First-principles data

With PBE, we obtain for GaAl$_2$AsSb$_2$ in Imm2 (remark: doubtful) a mean electron effective mass of 0.06 electron masses. With PBE0@PBE, we obtain for ordered GaSe$_{0.25}$S$_{0.75}$ in Cm a calculated smallest direct gap of 2.907 eV. Calculations on La$_2$S$_2$Te in Fmmm with PBEsol (remark: doubtful) yield a mean electronic relative permittivity of 9.447 and a long-wavelength refractive index (mean over directions) of 3.074. Calculations on a (100)-oriented surface of Mo$_3$Ag$_2$ intermetallic in C2/m (6.8 Å thick film) with LDA (remark: doubtful: it includes the strain energy of another functional's geometry) yield a surface energy of 3.04 J/m². With PET-OMAD-S (machine-learned potential), we obtain for a neutral Pt vacancy in orthorhombic PtSi in Pnma (32-atom cell, Si-rich) a formation energy of 0.48 eV. Calculations on Cd2Sn2AsP3 in C2 with HSE06 yield a calculated band gap of 0.82 eV. Calculations on cobalt nickel silicide (Co$_3$Ni$_2$Si$_{10}$) in C2/m with PBE yield a formation energy of -0.45 eV per atom. With PET-OMat-S (machine-learned potential), we obtain for lead on the gallium site in IGZO (InGaZnO$_4$) in R3m (1 out of 4) a substitution energy of 3.68 eV. With RPBE, we obtain for a (100)-oriented surface of hafnium cobalt nickel silicide (HfCoNiSi$_2$) in I$\bar{4}$m2 (3.7 Å thick film) a density of states within about 0.2 eV of the Fermi level of 0.575 states/eV per atom. With PBE, we obtain for silver on the copper site in Au$_3$CuNi$_2$Sn$_2$ intermetallic in Amm2 (1 out of 4) (remark: doubtful: it includes the strain energy of another functional's geometry) a substitution energy of 0.41 eV. With r2SCAN, we obtain for BaSrZrTiO6 in F-43m an elastic Debye temperature of 596.4 K. With PBE, we obtain for ScAlN2 in C2/m a lattice constant a of 15.85 Å, a lattice constant b of 3.050 Å and a lattice constant c of 5.316 Å. With HSE06@PBE, we obtain for a (100)-oriented surface of tantalum pentoxide (Ta$_2$O$_5$) in Cmmm (9.7 Å thick film) a calculated band gap of 4.11 eV. When Ta2O5 (phase not stated) is measured, the band gap is 4.0 eV (n-type). With PBEsol, we obtain for a (110)-oriented surface of FeCo$_2$Pt$_3$ intermetallic in P4/mmm (7.5 Å thick film) a work function of 5.14 eV. Calculations on titanium phosphide (TiP) in P6$_3$/mmc with PET-MAD-S 1.6 (machine-learned potential) yield a formation energy of -1.32 eV per atom. Measurements on TiP (P63/mmc) find a formation enthalpy of -283 kJ/mol (hexagonal, 298 K). With PET-OMAD-S (machine-learned potential), we obtain for Al3GaP2As2 in Pm a shear modulus (Hill average) of 39.37 GPa, a Young's modulus (Hill average) of 100.3 GPa, an energy of mixing from Al2PAs and Ga2PAs in the Pmn21 structure of -0.698 meV/atom, a Poisson's ratio (Hill average) of 0.274, a Vickers hardness (empirical estimate) of 5.946 GPa and a longitudinal speed of sound in a polycrystal of 6.025 km/s. Calculations on the (11$\bar{2}$0) hexagonal molybdenum phosphide surface (4.8 Å thick film) with PET-MAD-S 1.6 (machine-learned potential) yield a surface energy of 2.36 J/m². Calculations on the (10-10) surface of hexagonal LiZnSb in P63mc (3.9 Å film) with PBE yield a work function of 4.16 eV. With PBE, we obtain for the (010) TaNb$_2$CN$_2$ surface in Imm2 (8.8 Å thick film) a work function of 2.93 eV. Calculations on a neutral Al vacancy (site 2 of 2) in InAlAs2 in Ima2 (32-atom cell, from the pure elements) with r2SCAN+rVV10 (remark: doubtful: it includes the strain energy of another functional's geometry) yield a formation energy of 4.42 eV. With rev-vdW-DF2, we obtain for Mn$_2$P$_2$As$_3$BrCl$_2$ in Cm a mean distance from Cl to its 2 nearest neighbours of 2.444 Å and a mean distance from Br to its 2 nearest neighbours of 2.593 Å. With rev-vdW-DF2, we obtain for a sheet of orthorhombic GeS in Pnma (1 layer) an electron affinity of 3.54 eV. Experiment gives GeS (Pnma) an electron affinity of 4.11 eV (photoemission ionisation energy minus band gap). With MACE-MPA-0 (machine-learned potential), we obtain for a (100)-oriented surface of yttrium scandium nitride (YSc$_4$N$_5$) in C2/m (9.4 Å thick film) a surface energy of 2.55 J/m². With PBEsol, we obtain for Na8Se3S in Pm-3m a transverse speed of sound in a polycrystal of 2.532 km/s and an elastic Debye temperature of 286.3 K.